Simulation summary

| Compound | Symmetry | Case | Theory | Remark | Result | experiment |
|---|---|---|---|---|---|---|
| silver thioarsenate (Ag<sub>3</sub>AsS<sub>4</sub>) | Pmn2<sub>1</sub>, No. 31 | - | HSE06 | - | calculated smallest direct gap 1.651 eV | - |
| Pb6Se5Te | C2/m | (010) surface, 13.1 Å film | HSE06 | - | calculated smallest direct gap 1.512 eV | - |
| 4H-cadmium bromide | - | atomically thin sheet, 2 layers | r2SCAN+D3(BJ) | - | calculated smallest direct gap 3.751 eV | bulk CdBr2 (R-3m): band gap 4.5 eV |
| Cd2Zn3Se5 | R3m | - | PBEsol | - | calculated smallest direct gap 0.683 eV | - |
| ordered CdSe<sub>0.6</sub>Te<sub>0.4</sub> | I-4m2, No. 119 | - | r²SCAN | - | calculated smallest direct gap 0.919 eV | CdSe0.6Te0.4 (hexagonal, P63mc): band gap 1.55 eV (film, optical absorption) |
| In<sub>3</sub>Al<sub>2</sub>N<sub>2</sub>P<sub>3</sub> | Imm2, No. 44 | - | WC | - | calculated smallest direct gap 0.340 eV | - |
| CdHg<sub>2</sub>STe<sub>2</sub>(100) surface | Cmc2<sub>1</sub>, No. 36 | 13.3 Å film | MS2 | - | calculated smallest direct gap 0.968 eV | - |
| barium diselenite (BaSe<sub>2</sub>O<sub>5</sub>) | C2/c, No. 15 | atomically thin sheet, 1 layer | HSE06+D3 | - | calculated smallest direct gap 4.809 eV | - |
| MgZn<sub>4</sub>Se<sub>4</sub>Te | Imm2, No. 44 | - | HLE16 | - | calculated smallest direct gap 2.283 eV | - |
| lutetium tantalate (LuTaO<sub>4</sub>) | C2/m, No. 12 | (110) surface plane, 11.3 Å film | HSEsol+SOC | - | calculated smallest direct gap 5.739 eV | - |
| LiScI<sub>4</sub> | C2/m, No. 12 | atomically thin sheet, 1 layer | LDA (VWN) | - | calculated smallest direct gap 1.490 eV | - |
| InGa<sub>4</sub>P<sub>4</sub>As | R3m, No. 160 | - | SG4 | - | calculated smallest direct gap 0.877 eV | - |
| IrSbS | Pca21 | (010) surface, 6.0 Å film | r2SCAN+rVV10 | - | calculated smallest direct gap 0.400 eV | - |
| Ga<sub>2</sub>AlP<sub>2</sub>Sb(010) surface | Cm, No. 8 | 4.0 Å film | GW (G0W0@r2SCAN) | - | calculated smallest direct gap 3.362 eV | - |
| Hf<sub>2</sub>Zr<sub>3</sub>Se<sub>7</sub>Te<sub>3</sub> | Cm, No. 8 | atomically thin sheet, 2 layers | v2-sregTM | doubtful: the gap is so narrow that the bands may be crossed or inverted | calculated smallest direct gap 0.075 eV | - |
| Li<sub>4</sub>SeO<sub>5</sub>(001) surface | C2/c, No. 15 | 11.6 Å film | HSE06 | - | calculated smallest direct gap 5.052 eV | - |
| orthorhombic silicon diarsenide | Pbam, No. 55 | atomically thin sheet, 2 layers | HSE06+D3 | - | calculated smallest direct gap 1.889 eV | - |
| CaPb4S5 | Immm | (010) surface, 8.8 Å film | HSE06 | - | calculated smallest direct gap 1.805 eV | - |
| Na<sub>2</sub>PtS<sub>2</sub> | Immm, No. 71 | - | GAM | - | calculated smallest direct gap 1.678 eV | - |
| HfS6SnTi | R3 | isolated sheet, 1-layer | HSE06+D3(BJ) | - | calculated smallest direct gap 1.878 eV; hole mass (harmonic mean over directions) 0.307 m_e | - |
| Ga<sub>2</sub>SiS(110) surface | I-42d, No. 122 | 9.8 Å film | HSE06 | - | calculated smallest direct gap 1.533 eV | - |
| Rb<sub>2</sub>CdFCl<sub>3</sub>(010) surface | Immm, No. 71 | 12.9 Å film | HSE06 | - | calculated smallest direct gap 4.878 eV | - |
| RbNa<sub>2</sub>Bi(100) surface | Pmmn, No. 59 | 10.9 Å film | HSE06 | - | calculated smallest direct gap 0.706 eV | - |
| ordered CdS<sub>0.75</sub>Te<sub>0.25</sub>(11-20) surface | R3m, No. 160 | 4.2 Å film | HISS+SOC | - | calculated smallest direct gap 3.285 eV | - |